With r2SCAN+rVV10, we obtain for Ba6ZrS8 [Fm-3m, No. 225] an E_form of -2.31 eV per atom. With optB86b-vdW, we obtain for Bi2Ge3Se6 [R-3m, No. 166] (without spin polarization) an E_form of -0.30 eV per atom. Calculations on Bi2Po3 [R-3m, No. 166] with r2SCAN+rVV10 yield an E_form of -0.16 eV per atom. With r2SCAN+rVV10, we obtain for K5SnAs3 [P21/c, No. 14] an E_form of -0.59 eV per atom. With r2SCAN+rVV10, we obtain for LaIn3S6 [P21/m] an E_form of -1.21 eV per atom. Calculations on LuSc3Mn4Si4 [Pm, No. 6] with r2SCAN meta-GGA yield an E_form of -0.67 eV per atom. With r2SCAN+U, we obtain for MgMnF5 [C2/c, No. 15] an E_form of -3.14 eV per atom. Measurements on Be2C (Fm-3m) find a formation enthalpy of -117 kJ/mol (at 298 K, by solution calorimetry). Calculations on antifluorite Be2C with r2SCAN meta-GGA yield an E_form of -0.29 eV per atom. Experiment gives HoBr3 (R-3) a formation enthalpy of -840.9 kJ/mol, or -2.179 eV/atom (298 K). Calculations on HoBr3 [C2/m, No. 12] with r2SCAN+rVV10 yield an E_form of -2.13 eV per atom. With r2SCAN meta-GGA, we obtain for Na2TaH6 [P-62m, No. 189] an E_form of -0.23 eV per atom. Calculations on NiNb4S8 [P63/mmc] with r2SCAN+rVV10 yield an E_form of -1.23 eV per atom. With r2SCAN meta-GGA, we obtain for Hf2ZnB2 [Cmmm, No. 65] an E_form of -0.76 eV per atom. In the lab, BiSeI (Pnma) shows a formation enthalpy of -0.3538 eV/atom (powder, 298 K, EMF with an ionic-liquid electrolyte). Calculations on BiSeI [Pnma, No. 62] with r2SCAN+rVV10 yield an E_form of -0.49 eV per atom. With r2SCAN+U, we obtain for BaMnGaF7 [C2/c] an E_form of -3.37 eV per atom. Calculations on ZnTi4N3 [P63/mmc, No. 194] with r2SCAN meta-GGA yield an E_form of -1.55 eV per atom. With r2SCAN+rVV10, we obtain for Mg3Al2Se6 [R3, No. 146] an E_form of -1.22 eV per atom.